| Compound | Space group | Method | Result | measured |
|---|---|---|---|---|
| delafossite CuGaO2 | R-3m | r²SCAN+rVV10 | atomic volume 10.8 Å³ per atom | volume = 11.32 Å³/atom (diffraction) |
| CsCdInTe$_{3}$ | C2/c | vdW-DF2 | formation energy -0.69 eV/atom | - |
| NaI | Fm-3m | LAK | TO phonon wavenumber at the Brillouin zone centre 107 cm^-1 | zone-centre TO phonon = 116 cm⁻¹ (NaCl type, infrared absorption) |
| CdCl2-type cobalt chloride | R-3m | r²SCANh | formation energy -1.24 eV/atom | formation enthalpy = -77.8 kcal/mol (298 K) |
| thallium bismuth telluride | R-3m | r²SCAN-L | formation energy -0.37 eV/atom | - |
| MnSiO3 | P21/c | rev-vdW-DF2, Reuss's bound, as under hydrostatic pressure | K$_{0}$ 71 GPa | bulk modulus = 102 GPa (clinopyroxene P21/c) |
| monoclinic double perovskite strontium yttrium niobate | - | r²SCANh | lattice parameter a 5.795 angstrom; b 5.872 angstrom; c-axis length 10.047 angstrom; lattice angle β 125.03 ° | - |
| cotunnite (PbCl2) | Pnma | r²SCAN0 | formation energy -1.40 eV/atom | formation enthalpy = -359.5 kJ/mol (at 298 K) |
| zinc-blende gallium phosphide | - | PBE0 | TO phonon wavenumber at the Brillouin zone centre 364 cm^-1 | zone-centre TO phonon = 366 cm⁻¹ (table mostly at 300 K) |
| LiCrGe$_{2}$O$_{6}$ | P2$_{1}$/c | r²SCAN+U, at 300 K with vibrations | atomic volume 11.0 Å³ per atom | volume = 10.79 Å³/atom (295 K, diffraction) |
| orthorhombic YF3 | Pnma | PBEsol | atomic volume 11.8 Å³ per atom | volume = 11.95 Å³/atom (diffraction) |
| atokite (Pd$_{3}$Sn) | - | B3LYP | formation energy -0.52 eV/atom | - |